Simulation summary

monoclinic VAlO$_{3}$ [C2/m, no. 12] / PBE / max. atomic moment: 1.49 μB / spontaneous magnetization: 0.44 T / spin polarization ratio at the Fermi energy (absolute value): 100 % / energy of the lowest non-ferromagnetic order relative to the ferromagnetic state: 0.0 meV per magnetic atom
Ba3CrS5 [I4/mcm] / PBE / max. atomic moment: 1.62 μB / spontaneous magnetization: 0.00 T / energy of the lowest non-ferromagnetic order relative to the ferromagnetic state: -5 meV per magnetic atom [measured: Ba3CrS5 (hexagonal, dimerized face-sharing CrS6 chains, P-62c): ordered moment = 1.03 μB (for Cr, 4 K, neutron powder diffraction)]
monoclinic MnCuKF$_{6}$ [C2/c, no. 15] / r2SCAN (remark: the magnetic order is undecided) / max. atomic moment: 3.17 μB / spontaneous magnetization: 0.00 T / energy of the lowest non-ferromagnetic order relative to the ferromagnetic state: -45 meV per magnetic atom
triclinic Rb$_{3}$NiO$_{5}$Te [P$\bar{1}$, no. 2] / r2SCAN / max. atomic moment: 0.70 μB / spontaneous magnetization: 0.05 T / energy of the lowest non-ferromagnetic order relative to the ferromagnetic state: 0.0 meV per magnetic atom
rhombohedral CrScN$_{2}$ [R$\bar{3}$m, no. 166] / PBE / max. atomic moment: 2.08 μB / spontaneous magnetization: 0.00 T / energy of the lowest non-ferromagnetic order relative to the ferromagnetic state: -177 meV per magnetic atom
Lu2Fe3Co [R-3m] / r2SCAN / max. atomic moment: 2.61 μB / spontaneous magnetization: 0.88 T / spin polarization ratio at the Fermi energy (absolute value): 9 % / energy of the lowest non-ferromagnetic order relative to the ferromagnetic state: 163 meV per magnetic atom
β-Fe$_{2}$O$_{5}$P / PBE / max. atomic moment: 3.57 μB / spontaneous magnetization: 0.00 T / spin polarization ratio at the Fermi energy (absolute value): 0.0 % / energy of the lowest non-ferromagnetic order relative to the ferromagnetic state: -142 meV per magnetic atom [measured: Fe2O5P (Pnma): ordered moment = 4.22 μB (for Fe, the larger of two iron sites, at 12.1 K)]
Cr2V3Se6 [R3] / r2SCAN / max. atomic moment: 3.13 μB / spontaneous magnetization: 0.49 T / energy of the lowest non-ferromagnetic order relative to the ferromagnetic state: -46 meV per magnetic atom
rhombohedral Cr$_{5}$Al$_{3}$O$_{12}$ [R3, no. 146] / r2SCAN+U (remark: the magnetic order is undecided) / max. atomic moment: 2.44 μB / spontaneous magnetization: 0.19 T / energy of the lowest non-ferromagnetic order relative to the ferromagnetic state: -59.2 meV per magnetic atom
tetragonal Mn$_{2}$NiO$_{4}$Br [P4/nmm, no. 129] / PBE / max. atomic moment: 3.06 μB / spontaneous magnetization: 0.63 T / spin polarization ratio at the Fermi energy (absolute value): 100 % / energy of the lowest non-ferromagnetic order relative to the ferromagnetic state: 54.7 meV per magnetic atom
Mn2VO5 [Cc] / r2SCAN+U / max. atomic moment: 3.38 μB / spontaneous magnetization: 1.27 T / energy of the lowest non-ferromagnetic order relative to the ferromagnetic state: 26 meV per magnetic atom
Ca2FeNbO6 [P21/c] / PBE / max. atomic moment: 3.76 μB / spontaneous magnetization: 0.00 T / energy of the lowest non-ferromagnetic order relative to the ferromagnetic state: -49 meV per magnetic atom